Simulation summary

formula & space group & case & method & remark & result & experimental value \\
\hline
AlGa4In2P7 & Imm2, orthorhombic & under uniaxial strain of +2% in the [100] direction & PBEsol & doubtful & static εr 13.0 & - \\
VSe2 & P63/mmc, hexagonal & constrained to the VS2 lattice & rVV10 & - & near-Fermi-level density of states (DOS, window half-width ≈ 0.2 eV) 0.492 states/eV per atom; spin polarization near the Fermi level -24.03 %; highest spin moment of any atom 0.701 Bohr magnetons & - \\
Ga2TeSe & P4mm, tetragonal & - & MACE-MPA-0 (machine-learned potential) & - & min. optical phonon freq. at Γ (imag. as negative) 48.17 cm^-1 & - \\
Mg2PbI6 & C2/m & - & r²SCAN+rVV10 & - & average Pb-site bond length (6 nearest neighbors) 3.200 Å & - \\
Sn2Ag & P63/mmc, hexagonal & - & r2SCAN & - & ΔHf 0.21 eV per atom & - \\
Ga2Rb2Br5Cl & P1, triclinic & - & PBEsol & doubtful & mh* (harmonic average over directions) 1.889 mₑ & - \\
Zn2NiCoZr2Sc2 & I4mm, tetragonal & - & HISS & - & near-Fermi-level density of states (DOS, window half-width ≈ 0.4 eV) 0.454 states/eV per atom; maximum zone-centre vibrational frequency of the computational cell 263.4 cm^-1 & - \\
AlGaAgNi & F-43m, cubic & - & PBEsol & - & stiffness matrix element C44 51.82 GPa; orientationally averaged unscreened plasma frequency 7.143 eV; direction-averaged ρλ 9.997 10⁻¹⁶ Ω m²; Poisson's ratio (Voigt–Reuss–Hill average) 0.413 & - \\
Pb2SbAsO4I2 & Amm2, orthorhombic & - & PBEsol & - & ΔHf -1.14 eV per atom & - \\
BiAlS2 & C2/c, monoclinic & - & PBEsol & - & volume 21.6 Å³ per atom & - \\
Rb2MgI4 & I4/mmm & - & PBEsol & - & ΔHf -1.46 eV per atom & - \\
In4AlPAs4 & I-4m2 & - & HSE06 & - & calculated minimum vertical band gap 0.952 eV; mh* (harmonic average over directions) 0.133 mₑ & - \\
Pd2La2O5 & P42/m, tetragonal & - & HSE06+BSE & doubtful & lowest direct exciton binding energy 0.781 eV; E_opt (first bright exciton) 2.618 eV & - \\
Ni2ZrHf & Amm2, orthorhombic & - & r2SCAN & - & volume 16.3 Å³ per atom & - \\
InGaAl4P2As4 & Cm & +3% biaxial strain in the (100) plane & PBEsol & doubtful & mean high-frequency relative permittivity 10.61; long-wavelength refractive index n∞ averaged over polarisation directions 3.257 & - \\
Al8HgCu3 & Pm-3m, cubic & - & r2SCAN & doubtful & near-Fermi-level density of states (DOS, window half-width ≈ 0.4 eV) 0.266 states/eV per atom; excess enthalpy over a mechanical mixture of Fm-3m HgAl2 and Fm-3m CuAl2 -1.941 meV per atom & - \\
BaSeI & C2/m, monoclinic & - & HSE06 & - & maximum zone-centre vibrational frequency of the computational cell 283.1 cm^-1 & - \\
NiAs-type ScTe & - & under uniaxial strain of +1% in the [1-100] direction & PET-MAD-S 1.6 (machine-learned potential) & - & min. optical phonon freq. at Γ (imag. as negative) 118.3 cm^-1 & - \\
Rb2TeS2 & Cmc21 & - & PET-OMAD-S+D3(BJ) (machine-learned potential) & without LO-TO splitting & highest phonon wavenumber at q = 0 (without LO–TO splitting) 318 cm^-1 & - \\
kesterite SnZnAg2Te4 & - & - & HSE06 & - & calculated bandgap energy 0.90 eV & - \\
Rh2Ni & Immm & - & PET-OMAD-S (machine-learned potential) & - & volume 12.5 Å³ per atom & - \\
Mg5S4Te & I-4m2 & - & r²SCAN+D3(BJ) & - & volume 24.2 Å³ per atom & - \\
TaFe2Ge & Fm-3m, cubic & - & SevenNet-0 (machine-learned potential) & - & volume 13.0 Å³ per atom & - \\
GaNb2SnSb2 & P-4m2, tetragonal & - & HSE06 & without LO-TO splitting & highest phonon wavenumber at q = 0 (without LO–TO splitting) 239 cm^-1 & - \\
GeSi3 & C2/m, monoclinic & - & PBEsol & without LO-TO splitting & highest phonon wavenumber at q = 0 (without LO–TO splitting) 499 cm^-1 & Si0.75Ge0.25 (diamond-type random alloy, Fd-3m): highest zone-centre phonon = 502 cm⁻¹ (film, 300 K, Raman scattering) \\
FeMn5 & P-62m, hexagonal & - & MACE-MPA-0 (machine-learned potential) & - & min. optical phonon freq. at Γ (imag. as negative) 127.0 cm^-1 & - \\
Al2GaAs3 & P63mc, hexagonal & - & HSE06 & - & volume 22.9 Å³ per atom & - \\
V2Nb2GeSi & P4mm, tetragonal & - & HSE06 & without LO-TO splitting & highest phonon wavenumber at q = 0 (without LO–TO splitting) 424 cm^-1 & - \\
GaCu2Mn & P4/mmm, tetragonal & - & PBEsol & not the ground state; without LO-TO splitting & highest phonon wavenumber at q = 0 (without LO–TO splitting) 272 cm^-1 & - \\
Ge3Si2C & P3m1, trigonal & (10-10) plane strained biaxially by +1% & GFN1-xTB (tight binding) & - & near-Fermi-level density of states (DOS, window half-width ≈ 0.2 eV) 0.134 states/eV per atom; strain energy 1.199 meV per atom; mean biaxial stress (tension positive) 1.030 GPa & - \\
Al3GaYN5 & Imm2, orthorhombic & (100) plane strained biaxially by +1% & LDA & - & volume 11.8 Å³ per atom & - \\
hexagonal-diamond Ge & P63/mmc & - & PET-OMAD-S (machine-learned potential) & - & volume 22.8 Å³ per atom & Ge (Fd-3m): volume = 22.64 Å³/atom (298 K, diffraction) \\